DFT results

Cu6SbSn (P-6m2) was studied in PBEsol (remark: without LO-TO splitting), where its highest Γ-point phonon frequency equals 217 1/cm.
Cs2MnF5 (cesium manganese fluoride) (P4/mmm) was studied in BEEF-vdW (remark: not the ground state), where its net magnetization equals 0.5 μ_B/atom.
Within HSE06, Sn3S (tin sulfide) (Pmm2) ((001)-plane biaxial strain: +3%, cell clamped out of plane) (remark: doubtful: the k-mesh, or the interpolation on it, may be too coarse) is found to have a D(E) averaged from about 0.2 eV below to about 0.2 eV above EF of 0.299 states/eV per atom and a Fermi-surface average of vF of 9.942 10⁵ m/s.
Cr5Ir (P4/mmm) was studied in MACE-MPA-0 (machine-learned potential), where its stiffness matrix element C44 equals 113.9 GPa, its Poisson's ratio νH in the Hill approximation equals 0.281, its polycrystalline longitudinal sound velocity equals 5.813 km s⁻¹, its transverse elastic wave velocity in the polycrystal equals 3.209 km s⁻¹ and its elastic-constant Debye temperature TD equals 459.5 K.
Within r²SCAN, GdMnRuGe2 (gadolinium manganese ruthenium germanide) (I-4m2) ((001) plane strained biaxially by +2%) is found to have a D(E) averaged from about 0.2 eV below to about 0.2 eV above EF of 0.283 states/eV per atom, a spin polarisation of the electronic states near the Fermi level of -36.08 % and a maximum site-projected spin moment of 6.885 μ_B.
ordered RuSi0.75Ge0.25 (R3) (uniaxial strain ε = -1.2% along [1-100]) was studied in r2SCANh, where its calculated E_gap equals 0.6 eV.
HfZr5GaSb2 (Amm2) was studied in r2SCAN+SOC, where its D(E) averaged from about 0.2 eV below to about 0.2 eV above EF equals 0.335 states/eV per atom.
AgCuAlInTe4 (I-4) was studied in MACE-MPA-0 (machine-learned potential), where its Voigt–Reuss–Hill shear modulus equals 15.40 GPa, its Young's modulus E in the Hill approximation equals 41.16 GPa, its stiffness matrix element C11 equals 52.64 GPa, its stiffness matrix element C12 equals 36.43 GPa, its stiffness matrix element C13 equals 35.37 GPa and its stiffness matrix element C33 equals 58.51 GPa.
Within PBEsol, Mg3STe2 (Imm2) is found to have a transverse elastic wave velocity in the polycrystal of 1.988 km s⁻¹ and an elastic-constant Debye temperature TD of 216.1 K.
Within BEEF-vdW, Gd2BiO2 (gadolinium bismuth oxide) (I4/mmm) (applied [100]–[001] shear of +3%) is found to have a D(E) averaged from about 0.2 eV below to about 0.2 eV above EF of 0.145 states/eV per atom, a spin polarisation of the electronic states near the Fermi level of -13.83 % and a maximum site-projected spin moment of 6.743 μ_B.
PbHgSSe (R-3m) was studied in SCAN+rVV10, where its calculated E_gap equals 0.0 eV.
PbNiC2O6 (R-3m) (2.5 GPa) was studied in r²SCAN (remark: doubtful), where its conduction-band effective mass equals 1.76 m0.
VMoB2 (vanadium molybdenum boride) (Amm2) was studied in r2SCAN+rVV10 (remark: doubtful: it includes the strain energy of another functional's geometry), where its ΔHf equals -0.7 eV per atom.
Within LDA, the Rh-Co compound RhCo3 (P-6m2) (ε = +1% along [0001], all other strain components zero) is found to have a net magnetization of 1.3 μ_B/atom.
Within DD-r2SCANH, C17H10FN3O2 (P-1) (at 3 GPa) is found to have a calculated E_gap of 3.9 eV.
Within PBEsol+SOC, GdPd2Si2 (gadolinium palladium silicide) (I4/mmm) (uniaxial strain ε = -1.5% along [001]) is found to have a net magnetization of 1.4 μ_B/atom.
Within LDA, Ca2TiBiO6 (calcium titanium bismuth oxide) (R3) (remark: doubtful: it includes the strain energy of another functional's geometry) is found to have a ΔHf of -2.8 eV per atom.
the Fe-Rh-Pd-Ni compound Fe7Rh3PdNi3 (P4mm) was studied in PBEsol, where its V/N equals 12 Å³ per atom.
Gd3SbO3 (C2/m) was studied in PBEsol (remark: not the ground state), where its cell length a equals 13.19 angstrom, its unit-cell edge length b equals 3.865 angstrom, its lattice constant c equals 11.77 angstrom, its calculated density equals 8.097 g/cm^3, its mean nearest-neighbour (NN) spacing equals 2.369 angstrom and its conventional-cell β equals 118.7 °. Experiment gives Gd3SbO3 (C2/m) a = 13.272, b = 3.897, c = 11.878 Å (293 K, X-ray diffraction, on the paper's own axes).
Sc2VPO8 (I-4m2) (3 GPa) was studied in vdW-DF3-opt2, where its calculated E_gap equals 3.0 eV. In experiments on ScV0.5P0.5O4 (alloy, I41/amd) at ambient pressure, the band gap is 3.46 eV (295 K, diffuse reflectance).
Within SevenNet-l3i5 (machine-learned potential), the Zn-Ir-Pt compound Zn6IrPt (P4/mmm) is found to have a V/N of 14 Å³ per atom.
Within r²SCAN, LiZnGe (P63/mmc) is found to have a stiffness matrix element C33 of 75.18 GPa, a stiffness matrix element C44 of 11.80 GPa, a Poisson's ratio νH in the Hill approximation of 0.277, a polycrystalline longitudinal sound velocity of 4.382 km s⁻¹, a transverse elastic wave velocity in the polycrystal of 2.435 km s⁻¹ and an elastic-constant Debye temperature TD of 320.1 K.
Within PBEsol, Mo6Co7 μ phase (4.5 GPa) is found to have a D(E) averaged from about 0.4 eV below to about 0.4 eV above EF of 1.160 states/eV per atom, a spin polarisation of the electronic states near the Fermi level of -4.82 % and a maximum site-projected spin moment of 0.924 μ_B.
the Pd-Ni-Cu-In compound PdNi2Cu2In (P3m1) was studied in r²SCAN, where its ΔHf equals 0.0 eV per atom.